DFT results

Crystal	Space group	Case	experiment	Theory	Remark	Result
BaLiNiF6	C2	-	-	MACE-MPA-0 (machine-learned potential)	doubtful	shear modulus (Hill average) 22.31 GPa; Young's modulus (Hill average) 57.46 GPa; Poisson's ratio (Hill average) 0.288; longitudinal speed of sound in a polycrystal 4.455 km/s; transverse speed of sound in a polycrystal 2.431 km/s; elastic Debye temperature 323.8 K
Ni₃Ag₃Ga₂	No. 47	in the Ni₃Cu₃Ga₂ lattice	-	MACE-MPA-0 (machine-learned potential)	-	shear modulus (Hill average) 84.56 GPa; Young's modulus (Hill average) 232.2 GPa; Poisson's ratio (Hill average) 0.373; longitudinal speed of sound in a polycrystal 6.142 km/s; transverse speed of sound in a polycrystal 2.766 km/s; elastic Debye temperature 405.6 K
CaTiIrGa	No. 216	-	-	PET-OMAD-S (machine-learned potential)	-	shear modulus (Hill average) 33.68 GPa; Young's modulus (Hill average) 92.49 GPa; elastic constant C11 151.8 GPa; elastic constant C12 106.2 GPa; elastic constant C44 43.80 GPa; Poisson's ratio (Hill average) 0.373
Hf₅TiRh₄	No. 123	-	-	PET-OMat-S (machine-learned potential)	-	shear modulus (Hill average) 29.95 GPa; Young's modulus (Hill average) 84.41 GPa; elastic constant C11 182.4 GPa; elastic constant C12 174.3 GPa; elastic constant C13 118.8 GPa; elastic constant C33 206.6 GPa
ScPtAgAl	No. 216	in the ScPtCuAl lattice	-	MACE-MPA-0 (machine-learned potential)	-	shear modulus (Hill average) 38.03 GPa; Young's modulus (Hill average) 106.8 GPa; elastic constant C11 204.6 GPa; elastic constant C12 177.9 GPa; elastic constant C44 74.02 GPa; Poisson's ratio (Hill average) 0.405
Tl₂SnF₆	No. 225	-	-	GGA-PBEsol	-	shear modulus (Hill average) 5.87 GPa; Young's modulus (Hill average) 16.08 GPa; elastic constant C11 28.67 GPa; elastic constant C12 16.47 GPa; elastic constant C44 5.72 GPa
Ca3Cu4In2	C2/m	-	-	PET-OMAD-S (machine-learned potential)	-	shear modulus (Hill average) 19.77 GPa; Young's modulus (Hill average) 52.85 GPa; Poisson's ratio (Hill average) 0.337; longitudinal speed of sound in a polycrystal 3.894 km/s; transverse speed of sound in a polycrystal 1.933 km/s; elastic Debye temperature 233.9 K
In₃PAs₂	No. 119	-	-	PET-OMat-S (machine-learned potential)	-	shear modulus (Hill average) 27.58 GPa; Young's modulus (Hill average) 70.18 GPa; elastic constant C11 94.36 GPa; elastic constant C12 20.43 GPa; elastic constant C13 39.21 GPa; elastic constant C33 75.53 GPa
MgTiCl₆	No. 148	-	-	r²SCAN	-	shear modulus (Hill average) 22.65 GPa; Young's modulus (Hill average) 53.61 GPa; elastic constant C11 51.21 GPa; elastic constant C12 6.29 GPa; elastic constant C13 19.25 GPa
La₂AgSi	No. 225	-	-	SG4	doubtful: differences from other cells or methods may come from unequal k-meshes, smearings or other settings	shear modulus (Hill average) 21.72 GPa; Young's modulus (Hill average) 58.57 GPa; elastic constant C11 82.83 GPa; elastic constant C12 55.34 GPa; elastic constant C44 29.50 GPa
Hf₈In	No. 139	-	-	MACE-MPA-0 (machine-learned potential)	-	shear modulus (Hill average) 41.57 GPa; Young's modulus (Hill average) 111.0 GPa; elastic constant C11 173.4 GPa; elastic constant C12 62.64 GPa; elastic constant C13 101.5 GPa; elastic constant C33 136.9 GPa
AgSbTe₂	No. 65	in the AuSbTe₂ lattice	unstrained AgSbTe2 (alloy, Fm-3m): longitudinal speed of sound = 2.758 km/s (97% dense, ultrasonic pulse-echo), transverse speed of sound = 1.629 km/s (97% dense, ultrasonic pulse-echo)	PET-MAD-S 1.6 (machine-learned potential)	-	shear modulus (Hill average) 25.91 GPa; Young's modulus (Hill average) 67.83 GPa; Poisson's ratio (Hill average) 0.309; longitudinal speed of sound in a polycrystal 3.552 km/s; transverse speed of sound in a polycrystal 1.869 km/s; elastic Debye temperature 207.1 K
Ru₂Co₂Ni₅	No. 12	-	-	MACE-MPA-0 (machine-learned potential)	-	shear modulus (Hill average) 109.5 GPa; Young's modulus (Hill average) 281.8 GPa; Poisson's ratio (Hill average) 0.286; longitudinal speed of sound in a polycrystal 6.152 km/s; transverse speed of sound in a polycrystal 3.367 km/s; elastic Debye temperature 492.1 K
CaSF	No. 12	-	-	GGA-PBEsol	-	shear modulus (Hill average) 18.03 GPa; Young's modulus (Hill average) 48.49 GPa; Poisson's ratio (Hill average) 0.344; longitudinal speed of sound in a polycrystal 5.236 km/s; transverse speed of sound in a polycrystal 2.551 km/s
Ga₄AlN₂P₃	No. 160	-	-	PET-OMat-S (machine-learned potential)	-	shear modulus (Hill average) 54.19 GPa; Young's modulus (Hill average) 136.8 GPa; elastic constant C11 164.5 GPa; elastic constant C12 57.61 GPa; elastic constant C13 51.23 GPa; elastic constant C33 220.7 GPa
PtMoO₄	No. 13	-	-	PET-OMat-S (machine-learned potential)	-	shear modulus (Hill average) 82.95 GPa; Young's modulus (Hill average) 218.7 GPa; Poisson's ratio (Hill average) 0.318; longitudinal speed of sound in a polycrystal 6.014 km/s; transverse speed of sound in a polycrystal 3.107 km/s; elastic Debye temperature 459.7 K
BeCu2TiSe4	I-42m	-	-	PET-OMAD-S (machine-learned potential)	-	shear modulus (Hill average) 16.83 GPa; Young's modulus (Hill average) 46.94 GPa; elastic constant C11 91.83 GPa; elastic constant C12 74.64 GPa; elastic constant C13 63.13 GPa; elastic constant C33 84.04 GPa
SiC	I-4	-	SiC (mixed 4H and 6H, P63mc): Young's modulus = 435 GPa (ceramic, 1.5 wt% C added, about 0.6 wt% O in powder); SiC (phase not stated): shear modulus = 174 GPa (ceramic, reaction bonded, density 3210 kg/m3)	PET-OMAD-S (machine-learned potential)	-	shear modulus (Hill average) 143.2 GPa; Young's modulus (Hill average) 343.9 GPa; elastic constant C11 343.2 GPa; elastic constant C12 100.5 GPa; elastic constant C13 119.6 GPa; elastic constant C33 360.8 GPa
AgIn₅	No. 65	-	-	PET-OMat-S (machine-learned potential)	doubtful: it relaxed to a cell whose proportions differ from the given one's by over 8%	shear modulus (Hill average) 6.42 GPa; Young's modulus (Hill average) 18.17 GPa; Poisson's ratio (Hill average) 0.415; longitudinal speed of sound in a polycrystal 2.446 km/s; transverse speed of sound in a polycrystal 0.933 km/s; elastic Debye temperature 106.9 K
Pb₂NbIrO₆	No. 225	-	-	GGA-PBEsol	-	shear modulus (Hill average) 38.97 GPa; Young's modulus (Hill average) 109.9 GPa; elastic constant C11 351.3 GPa; elastic constant C12 130.1 GPa; elastic constant C44 15.89 GPa
TaNb₆MoC₄	No. 156	-	-	PET-OMAD-S (machine-learned potential)	-	shear modulus (Hill average) 70.54 GPa; Young's modulus (Hill average) 189.6 GPa; elastic constant C11 370.5 GPa; elastic constant C12 109.3 GPa; elastic constant C13 127.6 GPa; elastic constant C33 347.4 GPa
CaVIrGe2	I-4m2	-	-	SevenNet-l3i5 (machine-learned potential)	-	shear modulus (Hill average) 32.55 GPa; Young's modulus (Hill average) 86.92 GPa; elastic constant C11 120.0 GPa; elastic constant C12 68.89 GPa; elastic constant C13 70.16 GPa; elastic constant C33 134.3 GPa
Sc₅In₄Ga	No. 123	-	-	PET-OMAD-S (machine-learned potential)	-	shear modulus (Hill average) 37.87 GPa; Young's modulus (Hill average) 96.48 GPa; elastic constant C11 110.8 GPa; elastic constant C12 36.74 GPa; elastic constant C13 62.54 GPa; elastic constant C33 96.64 GPa
Zr₃In	No. 194	-	-	MACE-MPA-0 (machine-learned potential)	-	shear modulus (Hill average) 35.98 GPa; Young's modulus (Hill average) 96.16 GPa; elastic constant C11 134.9 GPa; elastic constant C12 88.93 GPa; elastic constant C13 62.68 GPa; elastic constant C33 184.4 GPa